Calculations on Li2Cd2PSb (R3m) with r2SCAN yield a formation energy of -0.50 eV per atom.
With LDA, we obtain for La2PTe (P4/mmm, #123) a formation energy of -1.56 eV per atom.
With r2SCAN, we obtain for CaGa2As2O7 (R32) a formation energy of -1.99 eV per atom.
With LDA, we obtain for CuSrSi (P4/nmm, #129) a formation energy of -0.38 eV per atom.
With HSE06, we obtain for Al4AsSbBi2 (P2/m) a formation energy of 0.03 eV per atom.
Calculations on AgTa2 (P4/nmm, #129) with HSE06 yield a formation energy of 0.13 eV per atom.
Calculations on Sn2ZnMgSe3Te (Cm, #8) with r2SCAN yield a formation energy of -0.62 eV per atom.
With PBEsol, we obtain for PtSr2P (Amm2, #38) a formation energy of -0.92 eV per atom.
With PBEsol, we obtain for Hg4SnSe3Te2 (R3m) a formation energy of -0.18 eV per atom.
Calculations on IrRuSrSe6 (P312, #149) with PBEsol yield a formation energy of -0.48 eV per atom.
Calculations on Y2Ag (P4/mmm, #123) with HSE06 (remark: doubtful: it includes the strain energy of another functional's geometry) yield a formation energy of -0.21 eV per atom.
Calculations on Sn2Si3 (Cm) with r2SCAN yield a formation energy of 0.14 eV per atom.
With PBEsol, we obtain for Mg2Sr3BaSb4 (Cm, #8) a formation energy of -0.93 eV per atom.
With WC, we obtain for CsKSeS (P3m1) a formation energy of -0.96 eV per atom.
Calculations on YAu2 (I4/mmm) with BEEF-vdW yield a formation energy of -0.84 eV per atom. In experiments on it, the formation enthalpy is -253.8 kJ/mol (high-temperature direct synthesis calorimetry).
With HSE06, we obtain for La4Pt4Sb3As (Imm2) a formation energy of -1.44 eV per atom.